Benchmark for Rb2GaAs2 (P21/c)

Volume: measured: 34.19 Å³/atom (diffraction) | calculated: r2SCAN+rVV10 33.63 Å³/atom